{"compound": "triclinic Al7GaLa7O24Pb", "space_group": "P1, triclinic", "method": "r2SCANh", "volume [Å³ per atom]": 11.0}
{"compound": "CdBe4Te5", "space_group": "I-4m2", "method": "r2SCAN+rVV10", "volume [Å³ per atom]": 24.6}
{"compound": "tetragonal Rh-Ir-Cu compound RhIrCu2", "space_group": "P4mm, tetragonal", "method": "r2SCAN", "volume [Å³ per atom]": 12.8}
{"compound": "Nb2MoO6", "space_group": "P42/mnm", "method": "r2SCAN+rVV10", "volume [Å³ per atom]": 11.6}
{"compound": "Ba2AlTaO6", "space_group": "Fm-3m", "method": "r2SCAN", "volume [Å³ per atom]": 12.7}
{"compound": "monoclinic CsN28Si14Ta5W2", "space_group": "Pm, monoclinic", "method": "r2SCAN", "volume [Å³ per atom]": 13.6}
{"compound": "cubic Ag2Pd2O7 (silver palladium oxide)", "space_group": "Fd-3m, cubic", "method": "PBEsol", "volume [Å³ per atom]": 11.1}
{"compound": "Zn4Se3S", "space_group": "R3m", "method": "r2SCAN", "volume [Å³ per atom]": 21.9}
{"compound": "trigonal Ca4YSb3 (calcium yttrium antimonide)", "space_group": "P-31m, trigonal", "method": "r2SCAN", "volume [Å³ per atom]": 30.4}
{"compound": "BiSb4Te2", "space_group": "R-3m", "method": "r2SCAN+D4", "volume [Å³ per atom]": 32.0}
{"compound": "triclinic Rb3Zr2I7 (rubidium zirconium iodide)", "space_group": "P-1, triclinic", "method": "r2SCAN+rVV10", "volume [Å³ per atom]": 39.8}
{"compound": "hexagonal HeSi6Zr10", "space_group": "P-62m, hexagonal", "system": "treated as non-magnetic", "method": "r2SCAN", "volume [Å³ per atom]": 18.4}
{"compound": "orthorhombic SrCr2O4 (strontium chromium oxide)", "space_group": "Pmmn, orthorhombic", "method": "r2SCAN+U", "volume [Å³ per atom]": 12.6, "experiment": "volume 12.51 Å³/atom (diffraction)"}
{"compound": "β-GaInO3", "method": "r2SCAN", "volume [Å³ per atom]": 12.3, "experiment": "GaInO3 (P63/mmc): volume 11.42 Å³/atom (diffraction)"}
{"compound": "DyY3S6", "space_group": "P21/m", "method": "r2SCAN+rVV10", "volume [Å³ per atom]": 21.3}
{"compound": "rhombohedral Ca3Ti5O12 (calcium titanium oxide)", "space_group": "R-3c, rhombohedral", "method": "r2SCAN+U", "volume [Å³ per atom]": 12.5}